DFT results

Fe21Mo2C6 in Fm-3m, no. 225 by PBE => volume per atom 9.9 Å^3/atom
Zr3HfS8 in I-42m, no. 121 by SevenNet-0 (machine-learned potential) => volume per atom 20.7 Å^3/atom
ZrTi4N5 in R-3m, no. 166, at 6 GPa by PBEsol => volume per atom 9.6 Å^3/atom
Sn2Hf4SiGeO16 in P-4m2, no. 115, -0.8% uniaxial strain along [110] by PBEsol => volume per atom 12.1 Å^3/atom
LaPb3 in Pm-3m by LDA => volume per atom 28.1 Å^3/atom; vs measured: volume 29.52 Å³/atom (diffraction)
YIn3Sc2N6 in Cm, no. 8 by PBE => volume per atom 12.8 Å^3/atom
VNbO4 in Pmn21, no. 31, +1.5% uniaxial strain along [010] by PET-OMat-S (machine-learned potential) => volume per atom 11.9 Å^3/atom
CuAgN in P-6m2, no. 187 by LDA => volume per atom 12.9 Å^3/atom
BST 50/50 (BaSrTi2O6) in Imm2, no. 44 by PET-MAD-S 1.6 (machine-learned potential) => volume per atom 12.5 Å^3/atom
Zn3Cd3SSe5 in P3m1, no. 156 by WC => volume per atom 24.5 Å^3/atom
Zn2CdMg3S6 in Pm, no. 6 by vdW-DF-cx => volume per atom 22.5 Å^3/atom
LaCsTe2 in R-3m, no. 166 by MACE-MPA-0+D3(BJ) (machine-learned potential) => volume per atom 42.6 Å^3/atom